Experiment gives BaS (Fm-3m) a volume of 32.58 Å³/atom (diffraction). At the PET-MAD-S 1.6 (machine-learned potential) level, rock-salt barium sulphide in No. 225 shows a volume of 33 Å³ per atom. According to LDA, a (001)-oriented surface of RuAl (ruthenium monoaluminide) in No. 198 (film 4.8 angstroms in thickness) has a density of states within about 0.2 eV of the Fermi level of 1.261 states/eV per atom. At the MACE-MPA-0 (machine-learned potential) level, Na₂InAgH₄O₄ in No. 121 (remark: doubtful: it relaxed to a cell whose proportions differ from the given one's by over 8%) shows an energy of formation of -1.1 eV per atom. According to PBEsol+D3, a (010)-oriented surface of MgGeAs₂ (magnesium germanium diarsenide) in No. 33 (film 12.6 angstroms in thickness) has an ionization potential of 5.2 eV. At the LDA level, the (11-20) surface of Al2PAs in P3m1 (9.9 Å film) (remark: doubtful: it includes the strain energy of another functional's geometry) shows a surface energy of 0.9 J/m². According to PBEsol, Ge on the N site (Ge_N) (site 1 of 6) in Ga₅AlN₆ in No. 156 (1-in-24 replacement) has a lattice constant a of 3.194 Å, a lattice constant c of 15.73 Å, a mean distance from the doped site to its 4 nearest neighbours of 2.239 Å and a change in volume per atom of 3.351 %. At the r2SCAN level, the (100) surface of Mg2SnO4 in Pbam (10.4 Å film) shows an electron affinity of 4.4 eV. At the PBE level, Ti2GaAl in Pmmm shows a volume of 16 Å³ per atom. According to PBE, the (010) surface of Ga4AlAs4Sb in Cm (6.1 Å film) has an ionization potential of 4.9 eV. According to MS2, a sheet of WMoS2Se2 in Cm (1 layer) has an electron affinity of 4.0 eV. At the RPBE level, a (112̄0)-oriented surface of MgSnAs₂ in No. 160 (film 8.7 angstroms in thickness) shows an ionization potential of 4.9 eV. According to PBE+D3(BJ), a 2D form of Sn₇ZnO₈ in No. 8 (2-layer stack) (remark: doubtful) has an ionization potential of 4.8 eV.